First-principles data

At the r²SCAN+SOC level, L10 PtV shows a volume of 14.0 Å³/atom. As measured, PtV (P4/mmm) has a volume of 14.08 Å³/atom (diffraction).
At the r²SCAN+SOC level, Mo2N3Zr (No. 187) shows a theoretical band gap of 0.00 eV.
At the DFT-PBEsol level, Ag2Se2Sr (No. 164) shows an electron effective mass of 0.07 m_e.
According to PET-OMat-S (machine-learned potential), As4BeCdGe2 (No. 82) has a volume of 23.2 Å³/atom.
According to DFT-PBEsol, Cd4Mg2STe5 (No. 156) (remark: without LO-TO splitting) has a highest zone-center phonon of 289 cm-1.
According to DFT-PBEsol, LaO3Sc (No. 161) has a bulk modulus of 138 GPa.
At the DFT-r2SCAN level, Co2Ge2Sn (No. 164) (at the lattice parameters of Co2GaGe2) shows a density of states within about 0.2 eV of the Fermi level of 0.394 states/eV per atom, a Drude plasma energy (mean over directions) of 3.335 eV, a Drude plasma energy (in the basal plane) of 3.477 eV, a Drude plasma energy (along c) of 3.031 eV, a resistivity times mean free path, ρλ (mean over directions) of 19.44 10⁻¹⁶ Ω m² and a resistivity times mean free path, ρλ (in the basal plane) of 18.72 10⁻¹⁶ Ω m².
At the PET-OMAD-S (machine-learned potential) level, In4Al2PBi5 (P3m1) (on the lattice of In4Al2PSb5) (remark: without LO-TO splitting) shows a highest zone-center phonon of 305 cm-1.
According to MS2, CGe5 (No. 4) (under uniaxial strain of +4.5% in the [010] direction) has a density of states within about 0.4 eV of the Fermi level of 0.191 states/eV per atom.
At the DFT-r2SCAN level, BLi (No. 194) shows a volume of 10.8 Å³/atom.
According to DFT-HSE06, HfIn3Nb2Ti6 (No. 65) has a volume of 18.7 Å³/atom.
According to DFT-PBEsol, Mo4TaTiW2 (No. 123) has a theoretical band gap of 0.00 eV.
At the DFT-HSE06 level, S2SnSr (No. 166) shows a lowest optical phonon at the zone centre (negative if imaginary) of 32.51 cm⁻¹.
At the r²SCAN-L level, Sn6S5Te (C2/m) (remark: doubtful: it includes the strain energy of another functional's geometry) shows a formation energy of -0.39 eV/atom.
According to DFT-r2SCAN, ordered In0.2Ga0.4Al0.4As (No. 8) (remark: without LO-TO splitting) has a highest zone-center phonon of 361 cm-1.
At the DFT-r2SCAN level, PSc2Se (No. 123) shows a density of states within about 0.2 eV of the Fermi level of 0.372 states/eV per atom, a mean Fermi velocity of 6.606 10⁵ m/s, a shear modulus (Hill average) of 65.86 GPa, a Young's modulus (Hill average) of 161.2 GPa, an elastic constant C11 of 179.4 GPa and an elastic constant C12 of 80.52 GPa.